orthorhombic V$_3$C in No. 63
functional: PET-OMat-S (machine-learned potential)
atomic volume: 10.9 Å^3/atom

tetragonal ZnSnP$_2$ in No. 115, +1% biaxial strain parallel to (001)
functional: vdW-DF3-opt1
atomic volume: 22.6 Å^3/atom

orthorhombic Sc$_3$N$_2$S in No. 71
functional: HSE06 hybrid DFT
atomic volume: 13.3 Å^3/atom

AuCuS in Cmcm
functional: WC
atomic volume: 17.8 Å^3/atom

SnPt2Se6 in R-3
functional: r²SCAN+D3(BJ)
atomic volume: 23.3 Å^3/atom

NbCu in P4/mmm
functional: DFT-LDA
atomic volume: 14.1 Å^3/atom

tetragonal SnCd$_4$Se$_5$ in No. 82, +1% biaxial strain parallel to (001)
functional: DFT-LDA
atomic volume: 29.6 Å^3/atom

cubic LaYAg$_2$ in No. 225
functional: PET-OMat-S (machine-learned potential)
atomic volume: 26.3 Å^3/atom

LaAgOSe in P4/nmm, -1% uniaxial strain along [001]
functional: HSE06 hybrid DFT
atomic volume: 20.0 Å^3/atom

tetragonal RbKPb$_2$Sb$_2$ in No. 99
functional: vdW-DF2
atomic volume: 43.6 Å^3/atom

WC-type MoP
functional: r2SCAN meta-GGA
atomic volume: 14.4 Å^3/atom
experiment: volume 14.35 Å³/atom (diffraction)

orthorhombic YLu$_3$Zr$_2$P$_6$ in No. 38, -0.75% biaxial strain parallel to (010)
functional: r2SCAN meta-GGA
atomic volume: 20.0 Å^3/atom

hexagonal BaZnCO$_3$F$_2$ in No. 176
functional: SevenNet-0 (machine-learned potential)
atomic volume: 13.3 Å^3/atom
experiment: volume 12.56 Å³/atom (diffraction)

hexagonal AgCuGa$_2$O$_4$ in No. 187
functional: r²SCAN-L
atomic volume: 11.6 Å^3/atom

Cd2Sn2As2BiSb in C2, +2.4% uniaxial strain along [100]
functional: SevenNet-l3i5+D3(BJ) (machine-learned potential)
atomic volume: 31.6 Å^3/atom

hexagonal SiC in No. 187
functional: rev-vdW-DF2
atomic volume: 13.8 Å^3/atom
experiment: SiC (R3m): volume 10.36 Å³/atom (diffraction)

TiMoSb in I4mm
functional: r²SCAN+SOC
atomic volume: 17.4 Å^3/atom

monoclinic LiAgAl$_2$Te$_3$Se in No. 8
functional: BEEF-vdW
atomic volume: 29.4 Å^3/atom

hexagonal Ni$_3$Ge in No. 194, -2.4% strain applied along the [1$\bar{1}$00] axis
functional: PET-OMat-S (machine-learned potential)
atomic volume: 11.3 Å^3/atom

cubic Ba$_2$HfPdO$_6$ in No. 225
functional: DFT-LDA
atomic volume: 12.9 Å^3/atom

monoclinic PbSn$_2$ZnSe$_4$ in No. 8
functional: DFT-LDA
atomic volume: 25.9 Å^3/atom

half-Heusler CoNbSb
functional: MACE-MPA-0 (machine-learned potential)
atomic volume: 17.5 Å^3/atom

anhydrite (CaSO4) in Cmcm, -0.8% uniaxial strain along [100]
functional: PET-OMat-S (machine-learned potential)
atomic volume: 13.2 Å^3/atom
experiment: unstrained CaSO4 (Cmcm): volume 12.72 Å³/atom (diffraction)

monoclinic Cu$_2$Ga$_2$GeO$_6$ in No. 12, at 9 GPa
functional: HSE06 hybrid DFT
atomic volume: 11.1 Å^3/atom